Simulation summary

When hexagonal Zr<sub>4</sub>Al<sub>3</sub> [P6/mmm, hexagonal] is calculated with PBE, the N(E) within ~0.2 eV of E<sub>F</sub> is 0.519 states/eV per atom.
We ran MACE-MPA-0 (machine-learned potential) on rhombohedral LiBiO<sub>3</sub> [R3c, rhombohedral] (constrained to the LiNbO<sub>3</sub> lattice) and found that its lowest zone-centre optic mode frequency (negative when imaginary) is 136.3 1/cm.
When CoPt5GeSi5 [Pm] is calculated with MACE-MPA-0 (machine-learned potential), the polycrystalline shear modulus in the Voigt-Reuss-Hill approximation is 62.13 GPa and the Hill-averaged Young's modulus is 168.1 GPa.
When alpha-Ta<sub>2</sub>C ((0001) plane strained biaxially by +2.4%) is calculated with r2SCAN, the electronic DOS g(E<sub>F</sub>) is 0.244 states/eV per atom and the ⟨v<sub>F</sub>⟩ is 4.508 10⁵ m/s.
We ran SevenNet-0 (machine-learned potential) on Al2PAs [P3m1] and found that its bulk modulus is 80 GPa.
We ran SevenNet-l3i5+D3(BJ) (machine-learned potential) on 6H-ZnS [P63mc] (started as P63mc (form 2)) and found that its polycrystalline shear modulus in the Voigt-Reuss-Hill approximation is 29.33 GPa, its Hill-averaged Young's modulus is 78.01 GPa, its elastic modulus C<sub>11</sub> is 118.3 GPa, its elastic modulus C<sub>12</sub> is 62.42 GPa, its elastic modulus C<sub>13</sub> is 47.82 GPa and its elastic modulus C<sub>33</sub> is 135.0 GPa. Measurements on ZnS (phase not stated) find a shear modulus of 33 GPa (ceramic, 293 K, polycrystal average computed from measured single-crystal data) and a Young's modulus of 74.5 GPa.
We ran LDA on monoclinic Ga<sub>4</sub>AlPSb<sub>4</sub> [Cm, monoclinic] and found that its electron band mass is 0.04 mₑ.
We ran r2SCAN on orthorhombic SnSiO<sub>4</sub> [Pmma, orthorhombic] (P = 1.5 GPa) and found that its first-shell O bond distance (max.) is 1.884 Å and its ΔV/V is -1.277 %.
When rhombohedral SnGe [R3m, rhombohedral] is calculated with PBEsol, the lattice parameter a is 4.317 Å, the unit cell dimension c is 53.33 Å, the D<sub>calc</sub> is 5.536 g/cm^3 and the mean NN distance is 2.596 Å.
We ran MACE-MPA-0 (machine-learned potential) on AlB2-type TaB<sub>2</sub> [P6/mmm, hexagonal] and found that its formation energy is -0.67 eV per atom. As measured, TaB2 (P6/mmm) has a formation enthalpy of -209.2 kJ/mol (hexagonal, 298 K).
We ran PET-OMat-S (machine-learned potential) on cubic Co<sub>4</sub>OsN<sub>4</sub> [P-43m, cubic] (remark: without LO-TO splitting) and found that its top zone-centre optical mode is 688 1/cm.
When hexagonal MoCoSi [P-62m, hexagonal] is calculated with LDA, the N(E) within ~0.2 eV of E<sub>F</sub> is 1.136 states/eV per atom.
When cubic VCoSi [F-43m, cubic] ((001) plane strained biaxially by +3%) is calculated with r2SCAN (remark: doubtful), the static k value is 42.0.
When cubic WO<sub>3</sub> [Im-3, cubic] (sheared by +5.4% between the [001] and [110] axes) is calculated with PBE, the energy difference ΔE with respect to the unstrained lattice is 8.752 meV per atom and the σ<sub>shear</sub> is 3.697 GPa.
We ran PW91 on monoclinic Ga<sub>7</sub>P<sub>4</sub>Sb<sub>3</sub> [Cm, monoclinic] (remark: doubtful: the gap is so narrow that the bands may be crossed or inverted) and found that its calculated E<sub>g</sub> (direct) is 0.114 eV.
When orthorhombic Hf<sub>2</sub>TiCN<sub>2</sub> [Imm2, orthorhombic] is calculated with PET-OMat-S (machine-learned potential), the lowest zone-centre optic mode frequency (negative when imaginary) is 135.0 1/cm.
We ran optB88-vdW on orthorhombic In<sub>5</sub>GaN<sub>6</sub> [Pmm2, orthorhombic] (biaxially strained by +4.5% in the (001) plane, cell otherwise fixed) and found that its calculated VBM–CBM gap is 0.00 eV.
When trigonal InBSb<sub>2</sub> [P3m1, trigonal] is calculated with PET-OMat-S (machine-learned potential), the lowest zone-centre optic mode frequency (negative when imaginary) is 23.82 1/cm.
We ran LDA (VWN) on orthorhombic Sn<sub>2</sub>SSe [Pmn2<sub>1</sub>, orthorhombic] and found that its calculated E<sub>g</sub> (direct) is 0.754 eV.
When MgHg3S2Te2 [P3m1] is calculated with PET-OMAD-S (machine-learned potential), the lowest zone-centre optic mode frequency (negative when imaginary) is 15.95 1/cm.
We ran SevenNet-l3i5 (machine-learned potential) on Ru2IrCuAl4 [Pmmm] (+0.75% biaxial strain in the (100) plane) and found that its volume is 13.5 A^3/atom.
When trigonal InGaN<sub>2</sub> [P3m1, trigonal] ((11-20) plane strained biaxially by -3%) is calculated with GFN1-xTB (tight binding), the energy difference ΔE with respect to the unstrained lattice is 13.49 meV per atom and the mean in-plane stress (negative in compression) is -4.914 GPa.
When InGaSb2 [Cm] (Cm order with 54% unlike pairs) is calculated with PBEsol, the calculated VBM–CBM gap is 0.00 eV. As measured, Ga0.5In0.5Sb (alloy, F-43m) has a band gap of 0.43 eV.
When CaPd5 [P6/mmm] is calculated with PBEsol, the D<sub>calc</sub> is 9.063 g/cm^3, the mean NN distance is 2.708 Å, the lattice parameter a is 5.254 Å, the unit cell dimension c is 4.385 Å and the average distance from the Pd site to the atoms in its nearest-neighbour shell is 2.653 Å. When it is measured, a = 5.147, c = 4.224 Å (diffraction).
We ran PBEsol on PdAu2CdZn4 [R-3m] and found that its D<sub>calc</sub> is 11.85 g/cm^3, its mean NN distance is 2.636 Å, its lattice parameter a is 4.414 Å, its unit cell dimension c is 21.79 Å and its average nearest-neighbor distance at the 8-coordinate Pd site is 2.643 Å.
We ran PBE on rhombohedral LaAlO<sub>3</sub> (uniaxial strain ∥ [11-20]: +2.25%, transverse dimensions constant) (remark: doubtful) and found that its directionally averaged hole effective mass (harmonic mean) is 1.074 mₑ.
When hexagonal WMoS<sub>2</sub>Se<sub>2</sub> [P-6m2, hexagonal] ((0001) plane strained biaxially by +3%) is calculated with PBE+D3(BJ), the lattice parameter a is 3.310 Å, the unit cell dimension c is 12.29 Å, the D<sub>calc</sub> is 7.147 g/cm^3, the mean NN distance is 2.490 Å, the shortest W nearest-neighbour distance is 2.541 Å and the first-shell W bond distance (max.) is 2.541 Å.
When Pb2ZrTiO6 [Amm2] (at 10 GPa) is calculated with PBEsol, the volume is 12.6 A^3/atom.
We ran PBEsol on L12 Ni3Fe [Pm-3m] and found that its N(E) within ~0.2 eV of E<sub>F</sub> is 0.748 states/eV per atom, its spin polarisation of the electronic states near the Fermi level is -59.90 % and its largest atomic spin magnetic moment is 2.832 Bohr magnetons. In experiments on Ni3Fe (Pm-3m), the ordered moment is 3 μB (for Fe, ordered alloy, approximate value, neutron scattering).
We ran GFN1-xTB (tight binding) on rhombohedral SnGe<sub>9</sub> [R3m, rhombohedral] and found that its volume is 25.1 A^3/atom.
When orthorhombic FeNi<sub>3</sub>B<sub>2</sub> [Fmm2, orthorhombic] is calculated with PBE, the lattice parameter a is 4.223 Å, the b lattice parameter is 7.126 Å, the unit cell dimension c is 7.069 Å, the D<sub>calc</sub> is 7.915 g/cm^3, the mean NN distance is 2.133 Å and the shortest B nearest-neighbour distance is 2.112 Å.
We ran GFN1-xTB (tight binding) on monoclinic Ga<sub>6</sub>N<sub>5</sub>P [Cm, monoclinic] (uniaxial strain ∥ [010]: +4.5%, transverse dimensions constant) and found that its energy difference ΔE with respect to the unstrained lattice is 13.35 meV per atom and its stress along the uniaxial loading direction (positive for tension) is 6.276 GPa.